DFT results

formula; space group; system; method; remark; result; observed
hexagonal Ta2VN3; P-6, #174; biaxially strained by -1.5% in the (0001) plane; LAK; doubtful; density of electronic states g(E) within roughly 0.2 eV on either side of the Fermi level 0.154 states/eV per atom; -
RuCoPtSi6; Imm2; +1.5% biaxial strain in the (100) plane; PBEsol; -; atomic volume 14.5 Å3/atom; -
alpha-quartz germanium(IV) oxide; P3221, #154; pressure: 4.5 GPa; PET-OMat-S (machine-learned potential); -; atomic volume 12.9 Å3/atom; GeO2 (P3121) at ambient pressure: volume = 13.54 Å³/atom (298 K, diffraction)
hexagonal BaLi9Co2; P6/mmm, #191; -; LDA; -; net magnetization 0.18 μB per atom; -
tetragonal Cs3CdBr5; I4/mcm, #140; -; r²SCAN; doubtful; hole effective mass mh* harmonically averaged over directions 4.044 m_e; -
hexagonal ZnAl2PbO6; P-6m2, #187; -; SevenNet-l3i5 (machine-learned potential); -; frequency of the lowest Γ-point optical mode (negative values denote imaginary frequencies) -233.9 cm⁻¹; -
orthorhombic HfPtSi2; Pmn21, #31; biaxially strained by +3% in the (100) plane; PBE; -; atomic volume 16.2 Å3/atom; -
trigonal Co2NiGe6; P-3m1, #164; -; LDA; -; frequency of the lowest Γ-point optical mode (negative values denote imaginary frequencies) 59.20 cm⁻¹; -
MnP-type nickel monosilicide; Pnma, #62; -; PBE; -; density of electronic states g(E) within roughly 0.2 eV on either side of the Fermi level 0.265 states/eV per atom; -
Pt3Ge5S3Se5; -; ultrathin sheet; optB88-vdW; doubtful; WF 4.29 eV; -
hexagonal ScZnTl; P63/mmc, #194; -; MACE-MPA-0 (machine-learned potential); -; atomic volume 20.7 Å3/atom; -
monoclinic LuCN; C2/m, #12; -; MACE-MPA-0 (machine-learned potential); doubtful: it relaxed to a cell whose proportions differ from the given one's by over 8%; ΔHf -0.68 eV per atom; -
L12 Fe3Ga; -; -; PBEsol; -; "C12 175.3 GPa; C44 134.8 GPa; highest spin moment of any atom 2.303 Bohr magnetons; Poisson's ratio (Voigt–Reuss–Hill average) 0.344"; Fe3Ga (Fm-3m): ordered moment = 1.5 μB (for Fe, 298 K, site A)
AlB5As6; Pm; +2% biaxial strain in the (100) plane; GFN1-xTB (tight binding); -; atomic volume 14.8 Å3/atom; -
rhombohedral ordered Sc0.75Al0.25N; R-3m, #166; -; TPSS; -; computed direct band gap 1.542 eV; -
rhombohedral BaTiO3; R3m; -; PBE; -; atomic volume 13.5 Å3/atom; volume = 12.83 Å³/atom (diffraction)
tetragonal ordered PbS0.5Se0.5; P-4m2, #115; -; LAK; -; hole effective mass mh* harmonically averaged over directions 0.628 m_e; -
orthorhombic RuPtPdNi; Pmmm, #47; sheared by +3% between the [001] and [010] axes; LDA; -; computed band-gap energy 0.00 eV; -
trigonal ZrPCl; P3m1, #156; biaxially strained by -1.2% in the (0001) plane; LDA; without LO-TO splitting; highest-frequency Γ mode without LO–TO splitting 370 cm⁻¹; -
TiMoSi4; Amm2; -; MS2; -; density of electronic states g(E) within roughly 0.2 eV on either side of the Fermi level 0.506 states/eV per atom; -
trigonal GaBN2; P3m1, #156; -; LDA; -; average electron effective mass 0.40 m_e; -
HfVRe; Imma; +2% uniaxial strain along [100]; PBEsol; -; atomic volume 16.4 Å3/atom; -
orthorhombic Ti2TaCo6Al3; Pmm2, #25; biaxially strained by +0.5% in the (001) plane; PBEsol; -; "longest Ta–neighbour distance in the first coordination sphere 2.780 Å; strain component in the direction normal to (001) -0.555 %"; -
trigonal Ag2Sn3; P-3m1, #164; -1% uniaxial deformation along [11-20]; PBE; -; "unit-cell parameter a 4.673 Å; lattice constant c 6.715 Å; D_calc 7.536 g/cm³; mean nearest-neighbour distance 2.911 Å; minimum first-shell coordination distance d_min of Sn 2.893 Å; longest Sn–neighbour distance in the first coordination sphere 3.667 Å"; -
trigonal zinc silicon nitride; P3m1, #156; -; PBE; -; Debye temperature derived from elastic moduli 663.3 K; -
orthorhombic Mg5ZnO6; Amm2, #38; -; HSE06; -; computed band-gap energy 3.89 eV; -
rhombohedral In2GaAlO6; R3, #146; -; SevenNet-l3i5+D3(BJ) (machine-learned potential); -; atomic volume 10.8 Å3/atom; -
trigonal HfSiC2; P3m1, #156; -; PBE+SOC; -; average electron effective mass 0.58 m_e; -
Ta4Cr2B; Fd-3m; -; PBE; -; computed E_CBM − E_VBM over the mesh k-points only (may exceed the true Eg, taken as 0 if below 0.1 eV) 0.00 eV; -
trigonal tritin tetranitride; P31c, #159; -; r²SCAN; -; atomic volume 16.9 Å3/atom; -
orthorhombic Fe4O3F5; Amm2, #38; -2.25% uniaxial deformation along [010]; r²SCAN; -; net magnetization 0.07 μB per atom; -
Pb2TiZrO6; P4/mmm; -; PBEsol; -; average electron effective mass 0.26 m_e; -